Al6V3Hf3C10 (P-3m1), -2.25% (0001) biaxial strain
functional: PBEsol
lattice parameter a: 3.181 Å
c: 26.28 Å
crystal density: 6.995 g/cm^3
mean NN distance: 2.033 Å
shortest bond length from Hf to its first coordination sphere: 2.232 Å
longest center-to-vertex distance in the Hf coordination polyhedron: 2.379 Å

TiO2 (P6222), -4.5% (11-20) biaxial strain
functional: PBEsol
strain component in the direction normal to (11-20): 5.834 %

GeSiO4 (P2/c), +2% (001) biaxial strain
functional: WC
calculated band gap: 2.5 eV

MoW3Se8 (Pmm2), uniaxial strain ε = +1.6% along [100]
functional: rev-vdW-DF2
orientationally averaged effective hole mass (harmonic average): 0.897 m_0
strain energy Es: 2.635 meV per atom
uniaxial normal stress (compression negative): 2.625 GPa

hexagonal BN, -1.5% (0001) biaxial strain
functional: rev-vdW-DF2
strain component in the direction normal to (0001): -0.242 %

wurtzite GaP, (11-20) biaxial strain, ε∥ = +4.5%, ε⊥ = 0
functional: PBEsol
calculated band gap: 0.9 eV
measured: GaP (wurtzite, P63mc): band gap = 2.13 eV (nanostructure, 4 K)

Ti3CN2 (P21/m), -3% biaxial strain in the (001) plane
functional: PBE
V/N: 9 Å³ per atom

Zr3HfO8 (Amm2), (001) biaxial strain, ε∥ = -3%, ε⊥ = 0
functional: PBEsol
orientationally averaged effective hole mass (harmonic average): 1.038 m_0
strain energy Es: 40.78 meV per atom
mean biaxial stress (tension positive): -20.68 GPa